DFT results

When GeBiSe3 (R-3, No. 148) is calculated with r²SCAN+rVV10, the mean atomic volume is 27.8 Å³/atom.
When Cd2Sn2ZnSe5 (R3m, No. 160) is calculated with r2SCAN meta-GGA, the mean atomic volume is 30.2 Å³/atom.
We ran r2SCAN meta-GGA on BaCaSr2Au8 (C2/m, No. 12) and found that its mean atomic volume is 25.4 Å³/atom.
We ran r²SCAN-L on C15 NbCo2 (Fd-3m, No. 227) (+2% [111] uniaxial strain) and found that its mean atomic volume is 12.6 Å³/atom. In the lab, unstrained NbCo2 (Fd-3m) shows a volume of 12.95 Å³/atom (diffraction).
We ran r2SCAN meta-GGA on MgCd4Se4S (P1, No. 1) and found that its mean atomic volume is 27.6 Å³/atom.
When indium monotelluride (P-3m1, No. 164) is calculated with r²SCAN+D3(BJ), the mean atomic volume is 35.9 Å³/atom. In experiments on InTe (Fm-3m), the volume is 29.22 Å³/atom (diffraction).
When Y2AlSi3 (Imm2, No. 44) is calculated with PET-OMat-S (machine-learned potential), the mean atomic volume is 19.7 Å³/atom.
We ran DFT-LDA on HgCd2Sn2Te5 (Imm2, No. 44) and found that its mean atomic volume is 28.0 Å³/atom.
We ran DFT (PBEsol) on Y3MoO6 (R-3, No. 148) and found that its mean atomic volume is 13.8 Å³/atom.
When MgSn5 (R32, No. 155) is calculated with rev-vdW-DF2, the mean atomic volume is 26.3 Å³/atom.
When BiSAt (P2_1/m, No. 11) (+4.5% [100] uniaxial strain) is calculated with DFT-LDA, the mean atomic volume is 35.2 Å³/atom.
When SrPdCuGe2 (I-4m2) is calculated with PET-OMAD-S (machine-learned potential), the mean atomic volume is 18.7 Å³/atom.
When Si5C (P-6m2, No. 187) (-1% [1-100] uniaxial strain) is calculated with MEAM (force field), the mean atomic volume is 16.5 Å³/atom.
When γ-TeO2 (P212121) (-2.4% uniaxial strain along [100]) is calculated with r2SCAN meta-GGA, the mean atomic volume is 15.5 Å³/atom. Experiment gives unstrained TeO2 (P212121) a volume of 15.23 Å³/atom (diffraction).
When CaMn2As2 (P21/m) is calculated with HSE06 hybrid DFT (remark: doubtful: it relaxed to a cell whose proportions differ from the given one's by over 8%), the mean atomic volume is 22.3 Å³/atom.
When Li3NbO4 (I4/mmm) (at 4.5 GPa) is calculated with DFT (PBEsol), the mean atomic volume is 8.5 Å³/atom. In experiments on Li3NbO4 (C2/m) at ambient pressure, the volume is 9.39 Å³/atom (20 K, diffraction).
When Cs2ZnSi (Cmcm, No. 63) is calculated with SCAN, the mean atomic volume is 37.7 Å³/atom.
When LiSc2TaO6 (R3, No. 146) (+1.5% biaxial strain parallel to (0001)) is calculated with MACE-MPA-0 (machine-learned potential), the mean atomic volume is 12.2 Å³/atom.
When Ir2ZnGe (P4/mmm, No. 123) is calculated with HSE06 hybrid DFT, the mean atomic volume is 13.8 Å³/atom.
When BaPbW2O6 (Fm-3m, No. 225) is calculated with PET-OMAD-S (machine-learned potential), the mean atomic volume is 12.9 Å³/atom.
When PSF3 (Pmn21) (at 1 GPa) is calculated with rVV10, the mean atomic volume is 16.9 Å³/atom.
We ran vdW-DF-C09 on dicobalt nitride (Pnnm, No. 58) and found that its mean atomic volume is 8.9 Å³/atom. When it is measured, the volume is 9.52 Å³/atom (diffraction).
We ran BLYP on CaZnGa2Al (I-4m2, No. 119) (+3% biaxial strain parallel to (001)) and found that its mean atomic volume is 21.8 Å³/atom.
We ran HSE06 hybrid DFT on Zn2Sn2As3Sb (C2) and found that its mean atomic volume is 27.0 Å³/atom.